With DFT (PBEsol), we obtain for CuLaO2 [R-3m] a calculated direct gap E<sub>g</sub>,dir of 1.661 eV.

Calculations on ZrSe2 [P42/nmc] with DFT-LDA yield a calculated direct gap E<sub>g</sub>,dir of 0.418 eV. Experiment gives ZrSe2 (P-3m1) a smallest direct gap of 1.61 eV.

Calculations on HgZn<sub>5</sub>Te<sub>6</sub> [Cm, No. 8] ((100)-plane biaxial strain: -3%) with HSE06@PBE yield a calculated direct gap E<sub>g</sub>,dir of 1.667 eV.

Calculations on Ge<sub>2</sub>SeTe [P2<sub>1</sub>/m, No. 11] (shear strain of +3.6% between the [010] and [100] directions) with HSE06@PBE yield a calculated direct gap E<sub>g</sub>,dir of 0.482 eV.

Calculations on barium titanate [Amm2, No. 38] ([001] axis strained uniaxially by -0.75%) with r2SCAN meta-GGA yield a calculated direct gap E<sub>g</sub>,dir of 2.980 eV. Measurements on unstrained BaTiO3 (P4mm) find a smallest direct gap of 3.05 eV (298 K, optical absorption).

Calculations on niobium pentoxide [Pmmn, No. 59] ([001] axis strained uniaxially by +2%) with DFT (PBEsol) yield a calculated direct gap E<sub>g</sub>,dir of 3.061 eV. As measured, unstrained Nb2O5 (orthorhombic T-phase, Pbam) has a band gap of 3.42 eV (powder, UV-vis spectroscopy).

With PBE0@PBE, we obtain for cubic lanthanum aluminate [Pm-3m, No. 221] a calculated direct gap E<sub>g</sub>,dir of 6.011 eV. In experiments on LaAlO3 (perovskite, R-3c), the band gap is 5.6 eV.

With HSE06@PBE, we obtain for dolomite-type MgCdC<sub>2</sub>O<sub>6</sub> a calculated direct gap E<sub>g</sub>,dir of 6.119 eV.

Calculations on HfSnO<sub>4</sub> [P-4m2, No. 115] with DFT-LDA yield a calculated direct gap E<sub>g</sub>,dir of 2.136 eV.

Calculations on antifluorite Rb2Se [Fm-3m] with GW (G₀W₀@PBE) yield a calculated direct gap E<sub>g</sub>,dir of 3.608 eV.

Calculations on LiAgF<sub>4</sub> [P2<sub>1</sub>/c, No. 14] ([100] axis strained uniaxially by +3%) with PBE0@PBE yield a calculated direct gap E<sub>g</sub>,dir of 4.536 eV.

With HSE06@PBE, we obtain for In<sub>5</sub>AlN<sub>6</sub> [Cm, No. 8] a calculated direct gap E<sub>g</sub>,dir of 1.098 eV.

With revPBE, we obtain for ScInAl4N6 [Cm] a calculated direct gap E<sub>g</sub>,dir of 3.145 eV.

With PBE0, we obtain for cadmium titanate [R3c, No. 161] a calculated direct gap E<sub>g</sub>,dir of 4.865 eV. Measurements on CdTiO3 (Pnma) find a band gap of 2.8 eV (powder, diffuse reflectance).

Calculations on C [Fd-3m] with r²SCAN+D3(BJ)-ATM yield a calculated direct gap E<sub>g</sub>,dir of 5.907 eV. In experiments on it, the smallest direct gap is 7.2 eV (diamond, 298 K).

Calculations on zinc metaphosphate [Cc, No. 9] with HSEsol yield a calculated direct gap E<sub>g</sub>,dir of 6.792 eV.

With GW (G₀W₀@PBE), we obtain for GeSiO<sub>4</sub> [P6<sub>3</sub>, No. 173] a calculated direct gap E<sub>g</sub>,dir of 7.497 eV.

Calculations on HfSiN2O [P21] (on the lattice of GeSiN2O) with DFT (PBE) yield a calculated direct gap E<sub>g</sub>,dir of 3.408 eV.

Calculations on NaLiBi2O6 [R32] with PW91 yield a calculated direct gap E<sub>g</sub>,dir of 0.653 eV.

Calculations on ZrPtS<sub>4</sub> [P2/m, No. 10] with PBE+D3(BJ) yield a calculated direct gap E<sub>g</sub>,dir of 0.817 eV.

With DFT-LDA, we obtain for TiSn3S8 [P-3m1] (on the lattice of TiSn3Se8) a calculated direct gap E<sub>g</sub>,dir of 0.446 eV.

Calculations on Sr<sub>2</sub>TiPbO<sub>6</sub> [Fm-3m, No. 225] (constrained to the Ba<sub>2</sub>TiPbO<sub>6</sub> lattice) with AM05 yield a calculated direct gap E<sub>g</sub>,dir of 1.555 eV.

With HSE06@PBE, we obtain for zinc metastannate [C2/m, No. 12] a calculated direct gap E<sub>g</sub>,dir of 3.207 eV. Measurements on ZnSnO3 (R-3) find a band gap of 3.7 eV (powder, optical absorption).

Calculations on Hf<sub>3</sub>ZrO<sub>8</sub> [P-4m2, No. 115] ((100)-plane biaxial strain: -1.6%) with PBE0@PBE yield a calculated direct gap E<sub>g</sub>,dir of 7.003 eV.